First-principles data

Within DFT (r2SCAN), Hg2GeSiP4 (I-4) is found to have a volume of 21.8 Å³/atom.
Within MACE-MPA-0 (machine-learned potential), LaNiO2 (P4/mmm) is found to have a volume of 13.3 Å³/atom.
Ti5Ta (P-62m) (-1.2% strain applied along the [0001] axis) was studied in EAM (force field), where its volume equals 17.7 Å³/atom.
Pt3Ni2CuAl6 (Cmmm) (-0.75% biaxial strain in the (001) plane) was studied in DFT-PBEsol, where its volume equals 13.3 Å³/atom.
MnFe3Ni12 (P4/mmm) was studied in DFT (r2SCAN), where its volume equals 10.9 Å³/atom.
Ni2AgIn2 (P3m1) was studied in hybrid DFT (HSE06), where its volume equals 17.1 Å³/atom.
Fe5Pt4Ni4 (I4/m) was studied in MACE-MPA-0 (machine-learned potential), where its volume equals 13.0 Å³/atom.
LaCN2F (Cmcm) was studied in DFT (r2SCAN), where its volume equals 13.2 Å³/atom.
Within PET-OMat-S (machine-learned potential), HfCuIn (P-62m) (+0.5% (0001) biaxial strain) is found to have a volume of 18.4 Å³/atom.
Cs2MgIBr3 (Immm) (1.5 GPa) was studied in DFT-PBEsol, where its volume equals 35.9 Å³/atom.
Within hybrid DFT (HSE06), Cu2ZnCdGa2S6 (P1) (+1.2% biaxial strain in the (001) plane) is found to have a volume of 20.5 Å³/atom.
HfTiZr2Ta4Ge4 (P4mm) was studied in DFT-PBEsol, where its volume equals 17.8 Å³/atom.
Ti3Co2Ni (C2/c) (-2.25% strain applied along the [001] axis) was studied in MACE-MPA-0 (machine-learned potential), where its volume equals 13.4 Å³/atom.
Within DFT-PBEsol, ordered Ta0.5Nb0.5Co3 (Pmm2) is found to have a volume of 11.7 Å³/atom.
Within DFT (r2SCAN), InPd2SnBi (C2/m) is found to have a volume of 22.6 Å³/atom.
Experimentally, C6H8Cl2N2Pd (P2/c) has a volume of 11.60 Å³/atom (296 K, diffraction). C6H8Cl2N2Pd (P2/c) was studied in rVV10, where its volume equals 11.3 Å³/atom.
Within DFT (r2SCAN), Zn2Cd3Hg3Se2Te6 (P1) is found to have a volume of 32.1 Å³/atom.
ScCoZn (Imma) was studied in SevenNet-0 (machine-learned potential), where its volume equals 15.1 Å³/atom.
Within HSE12s, KBiZr2O6 (R3) is found to have a volume of 14.2 Å³/atom.
Within CHGNet 0.3.0 (machine-learned potential), Cu2CrGeSe4 (I-42m) is found to have a volume of 22.8 Å³/atom.
Measurements on ZnTe (F-43m) at ambient pressure find a volume of 28.08 Å³/atom (diffraction). Within bond-order (force field), ZnTe (P6422) (4 GPa) (remark: doubtful: it relaxed to a cell whose proportions differ from the given one's by over 8%) is found to have a volume of 23.3 Å³/atom.
Within optB88-vdW, Ta2MoO8 (Cmm2) (15 GPa) is found to have a volume of 13.0 Å³/atom.
Within DFT-PBEsol, InO (Immm) is found to have a volume of 18.2 Å³/atom.
As measured, unstrained TaC (Fm-3m) has a volume of 11.04 Å³/atom (diffraction). TaC (P-62m) (-2% (10-10) biaxial strain) was studied in MACE-MPA-0 (machine-learned potential), where its volume equals 12.1 Å³/atom.